compound	space group	system	method	remark	result	measured
Ba2CaO6W	C2/m	under uniaxial strain of +1% in the [001] direction	rev-vdW-DF2	-	volume 15 Å³/atom	unstrained Ba2CaO6W (I4/m): volume 14.81 Å³/atom (diffraction)
AgNi7	Fm-3m	-	r²SCAN	without LO-TO splitting	highest zone-center phonon frequency 315 cm-1	-
Sn3Si7	Imm2	-	r²SCAN	-	lowest optical phonon at the zone centre (negative if imaginary) 44.85 cm⁻¹	-
As2AuGe	C2/m	pressurized to 20 GPa	r²SCAN	without LO-TO splitting	highest zone-center phonon frequency 237 cm-1	-
Ba3S8Sn2Sr	C2	-	GGA-PBEsol	-	mean electron effective mass 0.46 m_e	-
CdF6Tl2Zn	Fm-3m	same cell size and shape as Cs2CdZnF6	HSE	-	theoretical smallest direct gap 5.267 eV	-
Ge4PbSi3	R3m	(0001)-plane biaxial strain: -2.25%, cell clamped out of plane	rev-vdW-DF2	-	density of states within about 0.2 eV of the Fermi level 0.167 states/eV per atom; energy relative to the unstrained cell 11.93 meV/atom; mean in-plane stress, positive in tension -3.452 GPa	-
Cs6OPo2	P-3m1	-	GGA-PBEsol	-	lowest optical phonon at the zone centre (negative if imaginary) 23.31 cm⁻¹; mean electronic relative permittivity 4.973; long-wavelength refractive index (mean over directions) 2.230	-
CTi2	P-3m1	-	r²SCAN	-	volume 13 Å³/atom	-
Cs2Bi2O5	P1	-2.25% uniaxial strain along [100], other dimensions held	r²SCAN	-	energy relative to the unstrained cell 3.658 meV/atom; uniaxial stress, positive in tension -2.311 GPa	-
F2PtTe	P21/m	-	r²SCAN+rVV10	-	formation energy -1.2 eV/atom	-
CdMg2Se4Te2Zn3	Cm	-	r²SCAN+rVV10	-	theoretical band gap 1.0 eV	-
Ni2Cu2Al	I4/mmm	-2% biaxial strain in the (001) plane	HSE	doubtful: it relaxed to a cell whose proportions differ from the given one's by over 8%	theoretical band gap 0.0 eV	-
PbRu	Pm-3m	-	HSE	-	mean Fermi velocity 7.065 10⁵ m/s	-
Sr2CuO2Cl	R-3m	-	optB88-vdW	-	volume 21 Å³/atom	Sr2CuO2Cl (P3121): volume 21.34 Å³/atom (diffraction)
CuMgSe4Zn2	I-42m	same cell size and shape as MgAgZn2Se4	GGA-PBEsol	-	lowest optical phonon at the zone centre (negative if imaginary) 74.28 cm⁻¹	-
WRuSi2	P-6m2	-	HSE	doubtful: it includes the strain energy of another functional's geometry	formation energy -0.3 eV/atom	-
ordered In0.8Al0.2As	R3m	-	GW (G0W0 from r²SCAN)	-	theoretical smallest direct gap 0.799 eV	-
GeInRu3Si	I4/mmm	-	r²SCAN	-	density of states within about 0.4 eV of the Fermi level 0.428 states/eV per atom; shear modulus (Hill average) 67.25 GPa; Young's modulus (Hill average) 182.8 GPa; elastic constant C11 329.7 GPa; elastic constant C12 196.4 GPa; elastic constant C13 154.5 GPa	-
LiSScTe	R-3m	-	GGA-PBEsol	-	hole mass (harmonic mean over directions) 1.080 m_e; shear modulus (Hill average) 18.17 GPa; Young's modulus (Hill average) 48.87 GPa; elastic constant C11 71.78 GPa; elastic constant C12 49.10 GPa	-
Cd4SeTe5Zn2	P3m1	-	GGA-PBEsol	without LO-TO splitting	highest zone-center phonon frequency 215 cm-1	-
LuSe4V	I41/a	-	HSE	-	theoretical band gap 0.8 eV	-
AgGaPt2	I4/mmm	-	r²SCAN	-	theoretical band gap 0.0 eV	-
AsBa4BiPb2Sb2	Pm	same cell size and shape as Ba4Hg2BiAsSb2	MS0	-	density of states within about 0.2 eV of the Fermi level 0.192 states/eV per atom	-